DFT results

formula  space group  case  expt.  method  remark  result
V₂Sn₂S₇Se  #156  uniaxial strain ε = +2% along [11-20]  -  PBE+D3(BJ)  -  volume 20.0 Å³ per atom
MoSSe  #164  (0001) in-plane biaxial strain of -4.5%, no out-of-plane cell relaxation  MoSSe (Janus 2H-type monolayer, P3m1): highest zone-centre phonon 441 cm⁻¹ (monolayer, 298 K, Raman)  PBE+D3(BJ)  without LO-TO splitting  highest zone-center phonon 459 cm⁻¹
Mg₈S₇Se  #156  uniaxial strain ε = -0.5% along [0001]  -  DFT (PBE)  -  hole mass (harmonic mean over directions) 0.695 m_e
MnTe  #194  at 2 GPa  MnTe (NiAs type, P63/mmc) at ambient pressure: ordered moment 5 μB (for Mn)  DFT (LDA)  -  mean Fermi velocity 3.421 10⁵ m/s; largest spin moment on one atom 4.011 μB
Mg₅Hg₂SeTe₆  #44  -  -  PET-MAD-S 1.6+D3(BJ) (machine-learned potential)  without LO-TO splitting  highest zone-center phonon 294 cm⁻¹
InGa₃As₃P  #38  -  -  GFN1-xTB (tight binding)  -  volume 24.0 Å³ per atom
Ag₂GeO₂  #15  -  -  HSE06@PBE  -  calculated band gap 2.03 eV
Sr₄Co₆MoO₁₆  #42  -  -  PBE+U  -  formation energy -2.06 eV per atom
TiNbS₄  #65  -  -  DFT (LDA)  -  density of states within about 0.2 eV of the Fermi level 0.477 states/eV per atom
InGaN₂  #160  -  -  GFN1-xTB (tight binding)  -  volume 14.9 Å³ per atom
Ge₃HfO₈  #71  uniaxial strain ε = -0.75% along [010]  -  HSE06@PBE  -  calculated band gap 3.43 eV
Zr₃Ge₃N₈  #44  uniaxial strain ε = +2% along [001]  -  DFT (PBEsol)  -  calculated smallest direct gap 1.017 eV
Mn₃CoB₄  #6  -  -  DFT (PBE)  -  calculated band gap 0.00 eV
NbZr₂SiO₈  #115  -  -  MACE-MPA-0 (machine-learned potential)  -  volume 10.9 Å³ per atom
La₂GaInO₆  #123  -  -  DFT (PBE)  -  volume 13.5 Å³ per atom
W₂Pt  #225  -  -  SevenNet-l3i5 (machine-learned potential)  -  formation energy 0.66 eV per atom